First-principles data

Mg3NiO4 in #221 was studied in HSE06, on the structure from r2SCAN+U, where its high-frequency relative permittivity equals 3.54.
Within r2SCAN+U+rVV10, Ni2SbAsO6 in #2 is found to have a highest magnetic moment on any atom of 1.68 Bohr magnetons, a magnetic polarization J of 0.00 T and a min(E_non-FM) − E_FM of -29 meV per magnetic atom.
Within hybrid DFT (HSE06), BaCuScS3 in #63 is found to have a ΔH_f of -1.84 eV atom⁻¹.
thorium hexaboride (ThB6) in #221 was studied in DFT (r2SCAN), where its cell volume per atom equals 9.9 Å3/atom. In the lab, it shows a volume of 9.94 Å³/atom (diffraction).
Zn3Mo2O9(10-2) surface in #11 was studied in r2SCAN+U, where its specific surface energy equals 0.46 J/m^2.
KAu3Sn3(001) surface in #59 was studied in DFT (r2SCAN), where its specific surface energy equals 0.44 J/m^2.
Within DFT (r2SCAN), Na3CaMnN3 in #12 is found to have a net magnetic moment μ of 0.00 μB/atom.
Hf2ReAg in #225 was studied in DFT (r2SCAN), where its bulk modulus B_0 equals 174 GPa.
Ba3V2O7 in #139 was studied in hybrid DFT (HSE06), where its highest magnetic moment on any atom equals 0.75 Bohr magnetons, its magnetic polarization J equals 0.00 T and its min(E_non-FM) − E_FM equals -44 meV per magnetic atom.
Within DFT-PBEsol, Pd5InAs in #123 is found to have a cell volume per atom of 15.8 Å3/atom.
Mn2Ga2Sn(310) surface in #12 was studied in DFT (r2SCAN), where its E_vac − E_F equals 4.43 eV.
Within a learned potential, harmonic, on a structure that the potential relaxed and DFT didn't, Sr2Cu2HfS5 in C2/m is found to have a lowest zone-center optical phonon frequency (MLIP, imaginary shown as negative) of 40 cm-1, a MLIP highest zone-center phonon frequency without the non-analytical correction of 348 cm-1, a lowest vibrational wavenumber among modes that double the unit cell (machine-learned force field, negative when imaginary) of 33 cm-1, a MLIP minimum phonon frequency ω_min (negative if imaginary, otherwise 0) of 0 cm-1, a highest phonon frequency from a machine-learned interatomic potential of 354 cm-1 and a mean phonon frequency ⟨ω⟩ (MLIP) of 181 cm-1.
CuAu-I Ga0.5Al0.5As was studied in r2SCAN+rVV10, where its density ρ equals 4.52 g/cc, its decomposition energy (negative if stable) equals 4 meV/atom and its E_coh equals 3.74 eV atom⁻¹.
TlLaTe2 in #166 was studied in r2SCAN+rVV10, where its net magnetic moment μ equals 0.00 μB/atom.
Within DFT (r2SCAN), γ-MoC in P-6m2 is found to have a ΔH_f of -0.16 eV atom⁻¹. In the lab, it shows a formation enthalpy of -8.4 kJ/mol (simple hexagonal, 298 K).
Within HSE06, as a correction to r2SCAN+rVV10, the (001) surface of CaSeO4 in I41/a is found to have an ionization energy I from DFT-HSE06 of 9.02 eV and an electron affinity (EA) from the HSE06 hybrid functional of 3.67 eV.
Bi2AsS2 in P-1 (atoms: as cut) was studied in G₀W₀@r2SCAN, where its theoretical electronic energy gap E_g in the G0W0 approximation equals 1.00 eV.
Within DFT (r2SCAN), ScMg11Cd in #12 is found to have a net magnetic moment μ of 0.00 μB/atom.
The (100) surface of rock-salt HfC in Fm-3m was studied in RPBE, where its RPBE molecular adsorption energy of H2O equals -0.37 eV.
Nb10C7(151) surface in #12 was studied in RPBE, where its H adsorption energy (RPBE) equals -0.967 eV.
TbNi2Ge2 in #139 was studied in RPA on RPBE's orbitals, for r2SCAN's lowest face, where its γ_RPA equals 1.43 J/m^2.
Gd3NbO7 in Cmcm was studied in r2SCANh, where its r2SCANh band gap equals 4.08 eV and its difference between the direct and fundamental band gaps (r2SCANh) equals 0.22 eV.
Within the study of a defect in DD-RSH-CAM (with r2SCAN's lattice and size correction), the W_Ta defect in M'-type yttrium orthotantalate is found to have a DD-RSH-CAM acceptor transition level of the defect relative to the valence band maximum of 5.19 eV.
A neutral Ni vacancy in NiV3O8 in P1 (Ni-rich) was studied in r2SCAN+U, where its E_form equals 2.94 eV.
ordered Ta0.25Nb0.75(110) surface in #225 was studied in DFT (r2SCAN), where its O adsorption energy (r2SCAN) equals -2.652 eV.
Within DFT (LDA), the (20-23) surface of Ru2B3 in P63/mmc is found to have a specific surface energy of 3.40 J/m^2.
Ni2Sn in P63/mmc was studied in DFT (r2SCAN), where its shear modulus G equals 44 GPa and its Young's modulus (Y) equals 121 GPa.
The (001) surface of Pd13Al2 in C2/m was studied in DFT (r2SCAN), where its specific surface energy equals 1.39 J/m^2.
Within DFT (r2SCAN), the (100) surface of Sc3MgO in Pm-3m is found to have a specific surface energy of 1.26 J/m^2.
rock salt calcium monoselenide(111) surface in #225 was studied in r2SCAN+rVV10, where its specific surface energy equals 1.13 J/m^2.
sodium thallide (NaTl) in #227 was studied in DFT (r2SCAN), where its cell volume per atom equals 26.2 Å3/atom. Measurements on it find a volume of 25.97 Å³/atom (diffraction).
Within r2SCAN+rVV10, the V_Ge (q = 0) defect in TiGeTe6 in #12 (under germanium-rich conditions) is found to have an E_form of 1.43 eV.